Task: estimate the PET-OMat-S (machine-learned potential) result for h-boron nitride (space group P63/mmc, No. 194) (remark: doubtful: it includes the strain energy of another functional's geometry).
Answer: formation energy -1.31 eV/atom
In experiments on it, the formation enthalpy is -250 kJ/mol (298 K, NIST-JANAF thermochemical tables).

Q: What does GFN1-xTB (tight binding) give for Mo3NbS5Se3 (space group P3m1, No. 156) (remark: doubtful: it relaxed to a cell whose proportions differ from the given one's by over 8%)?
A: The cell volume per atom is 18.1 Å³ per atom.

Task: estimate the DFT (PBE) result for IrRh (space group P4/mmm).
Answer: cell volume per atom 14.3 Å³ per atom

Task: estimate the MACE-MPA-0 (machine-learned potential) result for AuBiO2 (space group P3m1, No. 156) (remark: doubtful: it relaxed to a cell whose proportions differ from the given one's by over 8%).
Answer: cell volume per atom 18.7 Å³ per atom